Li₂Al₂SiO₆ (C222, No. 21) by DFT-HSE06 -> atomic volume 12 Å^3/atom
SrPd₅ (P6/mmm, No. 191) by DFT-r2SCAN -> atomic volume 19 Å^3/atom [experimental value: volume = 18.66 Å³/atom (diffraction)]
Zr₃TiC₄ (R-3m, No. 166) by DFT-r2SCAN -> atomic volume 12 Å^3/atom
Be₈Al₈MoSi₇N₂₄ (P1, No. 1) by DFT-r2SCAN -> atomic volume 9 Å^3/atom
Ni3Ir2 (I4/mmm) by DFT-r2SCAN -> atomic volume 12 Å^3/atom
Sr₆Mg₂₃ (Fm-3m, No. 225) by DFT-r2SCAN -> atomic volume 28 Å^3/atom [experimental value: volume = 28.60 Å³/atom (diffraction)]
InAsTe (Pnma, No. 62) by r2SCAN+rVV10 -> atomic volume 30 Å^3/atom
CuRhTe₄ (P2/m, No. 10) by DFT-r2SCAN -> atomic volume 26 Å^3/atom
Li₂SrRh (Pmmn, No. 59) by DFT-r2SCAN -> atomic volume 21 Å^3/atom
In₇Sb₂₅S₄₈ (Cm, No. 8), no spin by HSE06+D3 -> atomic volume 24 Å^3/atom
Lu2V2O7 (C2/m) by r2SCAN+rVV10 -> atomic volume 14 Å^3/atom
Mg₂VN₃ (Cmc2₁, No. 36) by r2SCAN+rVV10 -> atomic volume 12 Å^3/atom